HSE06 gives Ge on the Cu site (Ge_{Cu}) in cuprite (Cu₂O) (6.25% Ge) (remark: doubtful) a calculated maximum bandgap in the neighbourhood of the Fermi energy of 0.803 eV, a cell spin magnetic moment of 0.500 Bohr magnetons and a highest spin magnetic moment among all atomic sites of 0.122 Bohr magnetons. In experiments on undoped Cu2O (Pn-3m), the band gap is 2.2 eV (direct). HSE06+D3(BJ) predicts that As on the Se site (As_{Se}) (site 1 of 4) in trigonal In₃Se₂S (#156) (1 in 12) has a calculated maximum bandgap in the neighbourhood of the Fermi energy of 0.733 eV, a calculated energy of the lowest unoccupied state relative to the highest occupied state of 0.071 eV, a cell spin magnetic moment of 1 Bohr magnetons and a highest spin magnetic moment among all atomic sites of 0.285 Bohr magnetons. DD-r2SCANH gives a neutral Cr-on-Li antisite defect (Cr_{Li}) in monoclinic LiCrS₂ (#12) (32-atom cell) a calculated maximum bandgap in the neighbourhood of the Fermi energy of 1.042 eV, a calculated energy of the lowest unoccupied state relative to the highest occupied state of 0.441 eV, a cell spin magnetic moment of 5 Bohr magnetons and a highest spin magnetic moment among all atomic sites of 3.744 Bohr magnetons. HSE06 gives a neutral Ag monovacancy (V_{Ag}) (site 2 of 3) in tetragonal ordered Ag₃Ta₀.₅Nb₀.₅S₄ (#115) (32-atom cell) a calculated maximum bandgap in the neighbourhood of the Fermi energy of 2.520 eV and a calculated energy of the lowest unoccupied state relative to the highest occupied state of 0.000 eV. HSE06 gives Ge substituting for As (next to 2 B) in InGaBAs3 (Imm2) (1 in 15) a calculated maximum bandgap in the neighbourhood of the Fermi energy of 0.293 eV and a calculated energy of the lowest unoccupied state relative to the highest occupied state of 0.000 eV. HSE06 gives a neutral Sc interstitial in BaScCuTe3 (Cmcm) (36-atom cell) (remark: doubtful: the moment doesn't fit the electron count, so bands are partly filled on this k-mesh) a calculated maximum bandgap in the neighbourhood of the Fermi energy of 0.276 eV, a calculated energy of the lowest unoccupied state relative to the highest occupied state of 0.000 eV, a cell spin magnetic moment of 2 Bohr magnetons and a highest spin magnetic moment among all atomic sites of 0.621 Bohr magnetons. B3LYP gives Br substituting for S (site 2 of 3) in WMoS3Se (P-3m1) (1 in 18) a calculated maximum bandgap in the neighbourhood of the Fermi energy of 0.481 eV and a calculated energy of the lowest unoccupied state relative to the highest occupied state of 0.000 eV. HSE06 gives orthorhombic MgPb₂S₃ (#71) a calculated maximum bandgap in the neighbourhood of the Fermi energy of 1.164 eV and a calculated energy of the lowest unoccupied state relative to the highest occupied state of 1.164 eV. HSE06 gives Br on the F site (Br_{F}) in orthorhombic RbH₂OF (#62) (1 in 8) a calculated maximum bandgap in the neighbourhood of the Fermi energy of 6.225 eV and a calculated energy of the lowest unoccupied state relative to the highest occupied state of 6.225 eV. revM11 gives tetragonal CaSc₂O₄ (#141) a calculated maximum bandgap in the neighbourhood of the Fermi energy of 11.50 eV and a calculated energy of the lowest unoccupied state relative to the highest occupied state of 11.50 eV. B1WC predicts that Br on the Cl site (Br_{Cl}) (next to 1 Mn) in tetragonal Fr₂MnCl₄ (#139) (1 in 16) has a calculated maximum bandgap in the neighbourhood of the Fermi energy of 4.727 eV, a calculated energy of the lowest unoccupied state relative to the highest occupied state of 4.727 eV, a cell spin magnetic moment of 0.000 Bohr magnetons and a highest spin magnetic moment among all atomic sites of 4.503 Bohr magnetons. HSE06 predicts that N on the S site (N_{S}) in a sheet of GeS (6.25% N) (remark: doubtful: a missing or small moment may come from starting with too little spin, or none) has a calculated maximum bandgap in the neighbourhood of the Fermi energy of 2.457 eV and a calculated energy of the lowest unoccupied state relative to the highest occupied state of 0.000 eV. PBEsol gives W on the Mo site (W_{Mo}) (site 1 of 2) in α-NiMoO₄ (1 in 4) a calculated maximum bandgap in the neighbourhood of the Fermi energy of 0.960 eV and a calculated energy of the lowest unoccupied state relative to the highest occupied state of 0.960 eV. In experiments on undoped NiMoO4 (monoclinic alpha-NiMoO4, C2/m), the band gap is 2.35 eV (powder, UV-Vis absorption). r²SCAN predicts that calcite-type FeBO₃ has a calculated maximum bandgap in the neighbourhood of the Fermi energy of 1.773 eV and a calculated energy of the lowest unoccupied state relative to the highest occupied state of 1.773 eV. HSE06 predicts that Sn on the In site (Sn_{In}) (site 3 of 4) in orthorhombic ordered In₀.₈Al₀.₂P₀.₈As₀.₂ (#44) (1 in 12) has a calculated maximum bandgap in the neighbourhood of the Fermi energy of 1.252 eV and a calculated energy of the lowest unoccupied state relative to the highest occupied state of 0.000 eV. v2-sregTM predicts that Pb on the Ge site (Pb_{Ge}) in α-PbO2-type GeO₂ (1 in 8) has a calculated maximum bandgap in the neighbourhood of the Fermi energy of 1.819 eV and a calculated energy of the lowest unoccupied state relative to the highest occupied state of 1.819 eV. Experiment gives undoped GeO2 (amorphous) an optical gap of 5.6 eV (absorption edge, fused glass). HSE06 gives InGaP2 (Cm) a calculated maximum bandgap in the neighbourhood of the Fermi energy of 1.845 eV and a calculated energy of the lowest unoccupied state relative to the highest occupied state of 1.845 eV. In experiments on InGaP2 (alloy, F-43m), the band gap is 1.9 eV (295 K). LDA predicts that Se substituting for P (site 2 of 2) in Al7P4As3 (C2) (1 in 8) has a calculated maximum bandgap in the neighbourhood of the Fermi energy of 1.405 eV and a calculated energy of the lowest unoccupied state relative to the highest occupied state of 0.000 eV. HSE06 gives I on the Te site (I_{Te}) (next to 1 Hg and 3 Zn) in trigonal ordered Hg₀.₂₅Zn₀.₇₅Se₀.₂₅Te₀.₇₅ (#156) (1 in 12) a calculated maximum bandgap in the neighbourhood of the Fermi energy of 0.713 eV and a calculated energy of the lowest unoccupied state relative to the highest occupied state of 0.000 eV. r²SCAN gives As on the O site (As_{O}) (site 8 of 8) in monoclinic SiO₂ (#12) (1 in 24) (remark: doubtful) a calculated maximum bandgap in the neighbourhood of the Fermi energy of 2.683 eV. Measurements on undoped SiO2 (phase not stated) find a band gap of 8.8 eV. r2SCAN+rVV10 predicts that a neutral Zn-on-Mg antisite in MgZn5S5Se (P3m1) (48-atom cell) has a calculated maximum bandgap in the neighbourhood of the Fermi energy of 2.164 eV and a calculated energy of the lowest unoccupied state relative to the highest occupied state of 2.164 eV. HSE06 gives Se on the O site (Se_{O}) (site 2 of 3) in monoclinic UCd₂O₅ (#15) (1 in 20) a calculated maximum bandgap in the neighbourhood of the Fermi energy of 2.731 eV and a calculated energy of the lowest unoccupied state relative to the highest occupied state of 2.731 eV. SOGGA11 gives Bi on the Te site (Bi_{Te}) in monoclinic SrTeO₃ (#14) (1 in 8) a calculated maximum bandgap in the neighbourhood of the Fermi energy of 3.354 eV and a calculated energy of the lowest unoccupied state relative to the highest occupied state of 0.322 eV. HSE06 predicts that Si on the Ge site (Si_{Ge}) (site 1 of 3) in triclinic SrGe₂O₅ (#2) (1 in 8) has a calculated maximum bandgap in the neighbourhood of the Fermi energy of 4.437 eV and a calculated energy of the lowest unoccupied state relative to the highest occupied state of 4.437 eV.